Crystal & Space group & System & Theory & Remark & Result & observed \\
\hline
Li$_{2}$Cu$_{7}$S$_{6}$ & P3m1, trigonal & - & r2SCAN & - & E$_{form}$ -0.46 eV/atom & - \\
Pr$_{2}$SnS$_{5}$ & Pbam, orthorhombic & - & GW (G₀W₀@r²SCAN) & 4f levels left out & calculated band gap 0.69 eV & - \\
Dy5Tl3 & P63/mcm & - & PBE & - & volumetric mass density 10.09 g/cm³; formation energy with respect to competing phases 13 meV/atom; density of states at the Fermi energy 1.30 per eV per atom & - \\
Al₂CeFe₁₀ & C2/m, no. 12 & - & r2SCAN & - & volumetric mass density 7.03 g/cm³; formation energy with respect to competing phases 92 meV/atom; cohesive energy per atom 4.50 eV/atom; density of states at the Fermi energy 0.67 per eV per atom & - \\
LaIr$_{3}$B$_{2}$ & P6/mmm, hexagonal & compare: mixture & RPBE against the same mixture & - & energy above the competing-phase mixture (RPBE) 39 meV/atom & - \\
RbCaGaF$_{6}$ & F$\bar{4}$3m, cubic & - & PBE & - & E$_{form}$ -3.11 eV/atom & - \\
ScVNiB$_{6}$ & Pmma, orthorhombic & - & r2SCAN & - & average volume per atom 8.4 Å³ per atom & - \\
PbZnF$_{6}$ & R$\bar{3}$, rhombohedral & - & PBE & - & average volume per atom 15.4 Å³ per atom & volume = 13.86 Å³/atom (diffraction) \\
Mn$_{2}$Au & I4/mmm, tetragonal & - & r2SCAN & - & maximum local magnetic moment 3.99 μB; μ$_{0M}$ 0.00 T; absolute DOS spin polarization at E$_{F}$ 0.0 %; energy of the lowest non-ferromagnetic order relative to the ferromagnetic state -394 meV per magnetic atom & ordered moment = 4 μB (for Mn, roughly, by neutron diffraction, on a powder) \\
LaIrI & P4/nmm, tetragonal & - & r2SCAN & - & E$_{form}$ -1.09 eV/atom & - \\
Mn$_{4}$O$_{3}$(OH)$_{3}$Br$_{2}$ & R3m, rhombohedral & - & PBE & - & E$_{form}$ -1.22 eV/atom & - \\
LaAg$_{3}$O$_{4}$ & Pm$\bar{3}$n, cubic & - & r2SCAN & - & net magnetic moment μ 0.00 Bohr magnetons per atom & - \\
CsMnCrSe$_{2}$ & P4$_{2}$/mmc, tetragonal & - & r2SCAN & - & calculated band gap 0.84 eV & - \\
Zr$_{2}$AuAl$_{3}$ & R$\bar{3}$m, rhombohedral & - & r2SCAN & - & maximum local magnetic moment 0.26 μB; μ$_{0M}$ 0.08 T; absolute DOS spin polarization at E$_{F}$ 2 %; energy of the lowest non-ferromagnetic order relative to the ferromagnetic state 2 meV per magnetic atom & - \\
AgAuBr$_{4}$ & C2/c, monoclinic & - & r²SCAN+rVV10 & - & E$_{form}$ -0.29 eV/atom & - \\
VMoF$_{6}$ & Fm$\bar{3}$m, cubic & - & r2SCAN & - & net magnetic moment μ 0.00 Bohr magnetons per atom & - \\
rubidium ferrite & I$\bar{4}$2d, tetragonal & - & r²SCAN+U & - & volumetric mass density 4.24 g/cm³ & - \\
BaZnS$_{2}$ & C2/c, monoclinic & - & r2SCAN & - & net magnetic moment μ 0.00 Bohr magnetons per atom & - \\
Nd$_{3}$Pd$_{3}$Bi$_{4}$ & P$\bar{4}$m2, tetragonal & - & r2SCAN & - & K$_{0}$ 72 GPa & - \\
CaFeOS & P6$_{3}$mc, hexagonal & - & r2SCAN & - & modulus of elasticity in shear 32 GPa; modulus of elasticity in tension 85 GPa & - \\
lithium hexafluorostannate & P$\bar{3}$1m, trigonal & - & PBE & - & volumetric mass density 4.01 g/cm³; formation energy with respect to competing phases -111 meV/atom; cohesive energy per atom 4.21 eV/atom & - \\
thallium tetrachloroaluminate & I4$_{1}$/a, tetragonal & - & r²SCAN+rVV10 & - & E$_{form}$ -1.69 eV/atom & - \\
KScPtSn & F$\bar{4}$3m, cubic & - & r2SCAN & - & net magnetic moment μ 0.00 Bohr magnetons per atom & - \\
ScCrB$_{3}$ & Cmcm, orthorhombic & - & r2SCAN & - & average volume per atom 9.7 Å³ per atom & - \\
NaIrIn$_{4}$ & Cmme, orthorhombic & no spin & r2SCAN & - & E$_{form}$ -0.14 eV/atom & - \\
ZrV$_{2}$H$_{5}$ & R3, rhombohedral & - & r2SCAN & - & average volume per atom 7.6 Å³ per atom & - \\
NiSnSe & Pca2$_{1}$, orthorhombic & - & PBE & - & net magnetic moment μ 0.00 Bohr magnetons per atom & - \\
Cs$_{2}$Cd$_{3}$Pb & Pmma, orthorhombic & - & r2SCAN & - & E$_{form}$ -0.14 eV/atom & - \\
Mg4CdZnN4 & Cmmm & - & r2SCAN & - & E$_{form}$ -0.58 eV/atom & - \\
Pb$_{2}$S & P$\bar{3}$m1, trigonal & - & r²SCAN+rVV10 & - & E$_{form}$ -0.23 eV/atom & - \\
Sr$_{3}$V$_{2}$H$_{2}$O$_{5}$ & Immm, orthorhombic & - & r2SCAN & - & maximum local magnetic moment 1.27 μB; μ$_{0M}$ 0.00 T; energy of the lowest non-ferromagnetic order relative to the ferromagnetic state -134 meV per magnetic atom & - \\
Ag2Se & P42/m & - & r2SCAN & - & E$_{form}$ -0.13 eV/atom & Ag2Se (P212121): formation enthalpy = -9 kcal/mol (298 K) \\